Simulation summary

compound, symmetry, system, functional, remark, result, measured
NaAgLi2H8N4, "C2, monoclinic", "+3.6% [001] uniaxial strain, lateral dimensions fixed", vdW-DF2, -, theoretical band gap 2.30 eV, -
CsSrBr3, "Cm, monoclinic", at the lattice parameters of CsSrI3, DFT (PBEsol), -, mean distance to the nearest neighbour 3.280 Å; mean distance from the Br site to its 2 nearest neighbours 3.192 Å, -
Cu2InScO4, "C2/m, monoclinic", -, DFT (PBE), -, theoretical band gap 0.95 eV, -
In2TeS, "Ima2, orthorhombic", at a pressure of 1 GPa, DFT (PBE), -, volume 29.4 Å³ per atom, -
Mg3B5C, "Amm2, orthorhombic", (010) in-plane biaxial strain of +2.4%, DFT (PBE), -, lattice constant a 3.600 Å; lattice constant b 2.990 Å; lattice constant c 16.07 Å; density 2.669 g/cm³; mean distance to the nearest neighbour 1.982 Å; shortest distance from B to its first shell of neighbours 1.686 Å, -
NaSn3, "Pm-3m, cubic", -, MACE-MPA-0 (machine-learned potential), -, bulk modulus 42 GPa, -
SnSi4Ge5, "Imm2, orthorhombic", -, DFT (PBEsol), -, lattice constant a 3.999 Å; lattice constant b 20.02 Å; lattice constant c 5.661 Å; density 4.355 g/cm³; mean distance to the nearest neighbour 2.422 Å, -
BaSrTi2O6, "Amm2, orthorhombic", -, DFT (PBEsol), -, formation energy -3.24 eV per atom, -
L12 Pt3Ag, Pm-3m, -, PW91, -, bulk modulus 196 GPa, -
Li3Co2NiO6, C2/m, "+1.6% biaxial strain in the (001) plane, other dimensions held", DFT (PBEsol), -, "spin polarisation near the Fermi level 36.63 %; largest spin moment on one atom 0.841 μB; energy relative to the unstrained cell 3.928 meV/atom; mean in-plane stress, positive in tension 5.320 GPa", -
GeScSbSe2Te2, "I-4m2, tetragonal", -, DFT (r2SCAN), -, formation energy -0.58 eV per atom, -
LaAlLu2O6, "Amm2, orthorhombic", -, PW91, -, mean electron effective mass 0.54 electron masses, -
GaAlP2, P3m1, -, MACE-MPA-0+D3(BJ) (machine-learned potential), -, volume 20.3 Å³ per atom, -
4H hexagonal Ag, -, -, DFT (PBE), -, bulk modulus 93 GPa, Ag (Fm-3m): bulk modulus 100.7 GPa (300 K)
Cd3Br4Cl2, "P-1, triclinic", (100) in-plane biaxial strain of -3.6%, MACE-MPA-0+D3(BJ) (machine-learned potential), -, volume 26.1 Å³ per atom, -
AuCuSn2, "P-6m2, hexagonal", -, TPSS, -, density of states within about 0.2 eV of the Fermi level 0.358 states/eV per atom, -
InAlPSb, "Pmm2, orthorhombic", at the lattice parameters of GaAlPSb, DFT (PBE), -, lowest optical phonon at the zone centre (negative if imaginary) 44.26 cm⁻¹, -
Ga2S3, "P-3m1, trigonal", -, PBE+D3(BJ), -, bulk modulus 46 GPa, "Ga2S3 (Cc): bulk modulus 49 GPa (powder, high-pressure X-ray diffraction data of Lai et al.)"
SnZn4S3Se2, "R3m, rhombohedral", -, DFT (PBE), -, lowest optical phonon at the zone centre (negative if imaginary) -25.96 cm⁻¹, -
Zr2Fe2AsI, "R3m, rhombohedral", at a pressure of 10 GPa, DFT (PBE), -, lattice constant a 4.135 Å; lattice constant c 20.39 Å; density 8.182 g/cm³; mean distance to the nearest neighbour 2.484 Å; shortest distance from I to its first shell of neighbours 2.543 Å; longest distance from I to its first shell of neighbours 2.557 Å, -
TaTeSe, -, "sheet, on the lattice of MoTeSe", r²SCAN+rVV10, -, density of states within about 0.2 eV of the Fermi level 0.916 states/eV per atom, -
ZrGeCl6, "P-31m, trigonal", -, optB88-vdW, -, theoretical band gap 2.46 eV, -
NbReS4, -, "2D sheet, isotropic in-plane strain of +1.6%", DFT (PBE), -, mean electron effective mass 1.09 electron masses, -
Ta2O5, Cmmm, "+1% biaxial strain in the (001) plane, other dimensions held", mBJ, doubtful, mean electron effective mass 0.55 electron masses, -